DFT results

- rhombohedral Y2Ir3Zn (R-3m, #166): DFT (PBEsol) volume 17.4 Å³ per atom
- orthorhombic Mo2TiSi3 (Amm2, #38), +0.75% axial strain in the [010] direction: rev-vdW-DF2 volume 14.3 Å³ per atom
- tetragonal ZrPd2Si2 (I4/mmm, #139): DFT (PBEsol) volume 15.6 Å³ per atom
- orthorhombic MgPt2In (Cmcm, #63): r2SCAN meta-GGA volume 16.6 Å³ per atom
- rhombohedral ordered Mg0.25Hg0.5Zn0.25S (R3m, #160): PET-OMat-S (machine-learned potential) volume 24.2 Å³ per atom
- tetragonal NdInOSe2 (P4/nmm, #129), under an applied pressure of 1.5 GPa: HSE06 hybrid DFT volume 21.7 Å³ per atom
- rhombohedral HfInSeS (R3m, #160): r2SCAN-L volume 25.0 Å³ per atom
- trigonal Hf2ZrSeTe5 (P3m1, #156): optB88-vdW volume 30.7 Å³ per atom
- bcc potassium metal: MACE-MPA-0 (machine-learned potential) volume 74.8 Å³ per atom; vs observed: volume = 75.62 Å³/atom (diffraction)
- In2Ge2Te7 (Fd-3m): MACE-MPA-0 (machine-learned potential) volume 32.4 Å³ per atom
- rhombohedral ordered Cd0.5Hg0.25Zn0.25S (R3m, #160): HSE06 hybrid DFT volume 24.2 Å³ per atom
- RuNiAl2 (Cmmm): MACE-MPA-0 (machine-learned potential) volume 12.9 Å³ per atom
- orthorhombic ordered Ge0.5Si0.5O2 (Cmmm, #65), -2% isotropic strain within the (001) plane: PET-MAD-S 1.6 (machine-learned potential) volume 8.3 Å³ per atom
- rhombohedral ScCuSe2 (R-3m, #166): PET-MAD-S 1.6 (machine-learned potential) volume 25.2 Å³ per atom
- tetragonal Ga2GeTe (I-42d, #122): CAM-B3LYP volume 26.7 Å³ per atom
- cubic W6AlSi (Pm-3, #200): r2SCAN meta-GGA volume 15.1 Å³ per atom
- tetragonal CaMgSb (I4/mmm, #139): HSE06 hybrid DFT volume 26.8 Å³ per atom
- trigonal ordered RbSe0.75S0.25 (P3m1, #156): rev-vdW-DF2 volume 37.1 Å³ per atom
- orthorhombic YZrAg2 (Amm2, #38): PET-MAD-S 1.6 (machine-learned potential) volume 22.1 Å³ per atom
- Rh4As4Te3S (Cm): HISS volume 19.2 Å³ per atom
- trigonal Al5InAs6 (P-31m, #162), -3% axial strain in the [1-100] direction: DFT-LDA volume 18.4 Å³ per atom
- RaBi2O6 (P-31m): DFT (PBEsol) volume 18.0 Å³ per atom
- Sn3Si4C3 (R3m): DFT-LDA volume 16.9 Å³ per atom
- trigonal YAlO3 (yttrium orthoaluminate) (P3m1, #156), -2% isotropic strain within the (0001) plane: MACE-MPA-0 (machine-learned potential) volume 12.7 Å³ per atom; vs observed: unstrained YAlO3 (P63/mmc): volume = 12.34 Å³/atom (diffraction)
- tetragonal CsAgBr2 (P4/nmm, #129): SevenNet-0 (machine-learned potential) volume 38.0 Å³ per atom; vs observed: CsAgBr2 (Cmcm): volume = 33.86 Å³/atom (diffraction)
- rhombohedral TiTa5C3 (R3, #146): SevenNet-0 (machine-learned potential) volume 13.9 Å³ per atom
- hexagonal Zr2NTe (P6_3/mmc, #194): DFT-LDA volume 16.9 Å³ per atom
- cubic AlHfIr2 (Fm-3m, #225): HSE06 hybrid DFT volume 15.6 Å³ per atom
- rhombohedral ordered Hg0.6Zn0.4Se0.2Te0.8 (R3m, #160): optB88-vdW volume 31.6 Å³ per atom
- tetragonal ordered In0.4Ga0.2Al0.4N (I-4m2, #119): r2SCAN+D3(BJ) volume 12.4 Å³ per atom
- tetragonal RbAgBr2 (P4/nmm, #129): r2SCAN meta-GGA volume 34.3 Å³ per atom
- monoclinic SrPb5Se6 (C2/m, #12): HSE06 hybrid DFT volume 29.7 Å³ per atom